| formula | symmetry | system | theory | largest spin moment on one atom [μB] | experiment |
|---|---|---|---|---|---|
| ilmenite NiTiO3 | R-3 | uniaxial [0001] strain of +2% | LDA+U | 1.700 | unstrained NiTiO3 (R-3): ordered moment 2.25 μB (powder, for Ni, neutron diffraction) |